With PBEsol, we obtain for the (11-20) face of NdCsS2 [R-3m, no. 166] (t_film = 4.2 Å) an E_surf of 0.47 J/m^2.
With r2SCAN+rVV10, we obtain for a neutral vacancy on the F sublattice (V_{F}) (11-fold site) in Pb4F7I [Cmcm, no. 63] (24-atom supercell, referenced to the pure elements) a formation enthalpy of 5.30 eV.
With HISS, we obtain for the (11-20) face of GaRbPH [P3m1, no. 156] (t_film = 7.9 Å) an EA of 1.52 eV.
With AM05, we obtain for Pt replacing Au (Pt_{Au}) in A15 AuTa3 [Pm-3n, no. 223] (1 out of 8) (remark: doubtful: it includes the strain energy of another functional's geometry) a substitution energy E_sub of -1.42 eV.
With HSE06, we obtain for Li substituting for Ag (next to 8 Ag and 4 Ga) in Ag6GaAl [P4/mmm] (1 in 24) a density of electronic states g(E) within roughly 0.4 eV on either side of the Fermi level of 0.257 states/eV per atom.
Calculations on an ultrathin sheet of Sn3MoHfSe10 [Cm, no. 8] (1L nanosheet) with rVV10 (remark: doubtful: so small a gap may close between the k-points) yield a computed bandgap energy of 0.04 eV.
Calculations on the (11-20) face of InPdPtLa [P-6m2, no. 187] (t_film = 11.5 Å) with PBEsol yield an E_surf of 1.17 J/m^2.
Calculations on InAgSO [P2/m, no. 10] with SevenNet-l3i5 (machine-learned potential) (remark: doubtful: the cell's symmetry or starting geometry may have kept it from a lower structure) yield a heat of formation of -0.63 eV per atom.
With HSE06, we obtain for the (1 0 1) face of Al3PtCo2 [P4/mmm, no. 123] (t_film = 10.7 Å) a density of electronic states g(E) within roughly 0.2 eV on either side of the Fermi level of 0.213 states/eV per atom.
With PBEsol, we obtain for the (0 1 0) face of HfIn2SiO7 [Cm, no. 8] (t_film = 13.2 Å) an E_surf of 1.02 J/m^2.
With PBEsol, we obtain for SnCa2Ba [Cmcm, no. 63] a density of electronic states g(E) within roughly 0.2 eV on either side of the Fermi level of 0.597 states/eV per atom.
With rev-vdW-DF2, we obtain for the (11-20) surface of BaRhCu2 [R-3m] (4.3 Å film) a density of electronic states g(E) within roughly 0.2 eV on either side of the Fermi level of 0.617 states/eV per atom.
Calculations on Ga2AlFe9 [P-3m1, no. 164] with PBEsol yield a net magnetic moment μ of 1.70 μB per atom.
Calculations on an ultrathin sheet of Bi2InTe4 [R-3m, no. 166] (1L nanosheet) with rVV10 yield a work function Φ of 4.95 eV.
Calculations on the (10-10) surface of Sc2Rh4ZnSn [R-3m] (6.4 Å film) with r²SCAN yield a density of electronic states g(E) within roughly 0.2 eV on either side of the Fermi level of 0.453 states/eV per atom.
With OFR2, we obtain for Ta4Mo3 [P6/mmm] a density of electronic states g(E) within roughly 0.4 eV on either side of the Fermi level of 0.823 states/eV per atom.
With WC, we obtain for Co6Pd [R-3m] a density of electronic states g(E) within roughly 0.4 eV on either side of the Fermi level of 1.101 states/eV per atom, a degree of spin polarisation around EF of -66.90 % and a highest spin magnetic moment among all atomic sites of 1.745 μ_B.
Calculations on PbO [P212121, no. 19] with r2SCAN+rVV10 yield a heat of formation of -1.21 eV per atom. As measured, PbO (litharge, P4/nmm) has a formation enthalpy of -219.4 kJ/mol (298.15 K).
Calculations on Pd replacing Hf (Pd_{Hf}) in Th3P4-type Hf3N4 (1 out of 12) with r²SCAN yield a length of lattice vector a of 6.717 Å, a mean dopant–neighbour distance over the 8 closest atoms of 2.394 Å and a volume change per atom of 0.455 %.
With r2SCAN+D3(BJ)-ATM, we obtain for Rh2Sb [Pnma] an average volume per atom of 15.9 Å^3/atom. When it is measured, the volume is 15.89 Å³/atom (diffraction).
With r2SCAN+SOC, we obtain for the (1 0 0) face of Al3Ag4 [Immm, no. 71] (t_film = 7.6 Å) a work function Φ of 4.26 eV.
Calculations on the (100) surface of Mg4RhNi [I422] (12.4 Å film) with r²SCAN (remark: doubtful) yield a density of electronic states g(E) within roughly 0.2 eV on either side of the Fermi level of 0.399 states/eV per atom.
Calculations on the (110) surface of VPt4 [I4/m] (4.3 Å film) with PBEsol yield a work function Φ of 5.47 eV.
Calculations on an ultrathin sheet of La2GeI2 [R-3m, no. 166] (2 layers thick) with rev-vdW-DF2 yield an ionization potential (IP) of 5.01 eV.